At the r2SCAN+rVV10 level, Ca4Se3 (Pm-3m) shows a rigidity modulus of 31 GPa and an E of 76 GPa.
At the r2SCAN, from the Fermi surface level, C1 N1 Zr4 (C2/m) shows an average Drude plasma frequency of 4.12 eV.
At the DFT (r2SCAN) level, Sc5SeS5 (C2/m) shows a r2SCAN electron-phonon resistivity at 300 K in the lowest-resistivity direction, including any SOC correction of 26.04 μΩ-cm and a weight resistivity due to phonon scattering (T = 300 K) of 114.7 μΩ cm g/cm³.
As measured, Pt5 Se4 (P21/c) has a volume of 18.35 Å³/atom (diffraction). At the DFT (r2SCAN) level, Pt5 Se4 (I4/m) shows a mean atomic volume of 20.7 Å3/atom.
At the DD-RSH-CAM with spin-orbit coupling level, La4 Nb3 O16 V1 (P-4) shows a theoretical band gap of 6.22 eV.
According to DFT (LDA), P1 S5 Sc7 (Cmcm) has a formation energy of -1.89 eV per atom.
According to DFT-PBEsol, Cu1 Hf4 Pd1 (Cmmm) has a formation energy of -0.33 eV per atom.
At the HSE06+D3 level, Ge1 Sb1 Se1 (Pnna) shows a formation energy of -0.12 eV per atom.
According to DFT-PBEsol, In1 Ti2 Zn1 (P4/mmm) has a net magnetization of 0.00 μ_B/atom.
At the r2SCAN+rVV10 level, Er1 Ni2 P2 (I4/mmm) shows a bulk elastic modulus of 168 GPa.
According to DFT (r2SCAN), B2 Ca1 O4(102) surface (Pbcn) has a specific surface energy of 0.59 J/m2.
At the hybrid DFT (HSE06) level, Cs2HgTe2 (I4/mmm) shows a theoretical min. direct gap of 2.47 eV.
According to B3LYP, of the electrons alone, at long wavelengths, N3 Sc1 Y2 (C2/m) has a birefringence Δn of 0.012 and an optical refractive index of 2.824.
At the an independent-particle absorption spectrum (r2SCAN, shifted to HSE06's gap) level, SrGe(BO3)2 (R-3) shows a theoretical absorption onset relative to the band gap of 0.36 eV, a refractive-index anisotropy at 589 nm of 0.066 and an index of refraction at 589 nm of 1.72.
According to DFT (r2SCAN), Ca1 Pt1 Zn2(170) surface (Cmcm) has an E<sub>vac</sub> − E<sub>F</sub> of 3.26 eV.
At the DFT (r2SCAN) level, Heusler ScNi<sub>2</sub>Ga shows a theoretical band gap of 0.00 eV.
At the hybrid DFT (HSE06) level, Gd7 Ni2 Te2 (Imm2) shows a theoretical band gap of 0.00 eV.
According to DFT (r2SCAN), Mg2 O5 Te1 (Cmcm) has a formation energy of -2.08 eV per atom.
At the an optimally tuned hybrid (PBE-based, with a spin-orbit correction) level, Al1 F3 H2 Rb2 (Cmmm) shows a min. direct gap minus E<sub>g</sub> (optimally tuned hybrid DFT) of 0.00 eV.
At the HSE06, on the structure from r2SCAN+U level, Cu1 O6 V2 (P-1) shows an ε<sub>∞</sub> of 4.51.
At the Boltzmann equation in the hybrid HSE06 level, Cd1 Hg2 Te3 (Cc) (remark: k-mesh untested) shows a HSE06 anisotropy ratio (max/min) of the lattice thermal conductivity at 300 K of 1.17, a lowest principal lattice thermal conductivity κ<sub>lat</sub> at T = 300 K with the HSE06 hybrid functional of 1.04 W/(m K) and an average κ<sub>L</sub> at 300 K (HSE06, BTE) of 1.16 W/(m K).
At the PBEsol, from the optical spectrum level, Hf3 O1 (R-3c) (wavelength: 555, thickness: 200) shows a Drude plasma frequency of 2.18 eV.
According to Boltzmann equation in PET-MAD, on a structure that the potential relaxed and DFT didn't, Ca1 Ga1 N1 (P4/nmm) (temperature: 300) has an average lattice thermal conductivity at 300 K from the Boltzmann transport equation with a machine-learned potential of 3.71 W/(m K), a largest principal value of the lattice thermal conductivity tensor at 300 K (machine learning interatomic potential, phonon BTE) of 4.28 W/(m K), a MLIP-BTE phonon thermal conductivity at 300 K, minimised over all directions of 2.59 W/(m K), a ratio of maximum to minimum directional lattice thermal conductivity at 300 K from the Boltzmann transport equation with a machine learning interatomic potential of 1.65, an average lattice thermal conductivity without isotope scattering at 300 K from the Boltzmann transport equation with a machine-learned interatomic potential of 3.77 W/(m K) and a mode-averaged relative phonon linewidth ⟨Γ/ω⟩ (MLFF + BTE, 300 K) of 2.17 %.
According to DFT (r2SCAN), PdCu5Al2 (P-4m2) has a bulk elastic modulus of 156 GPa.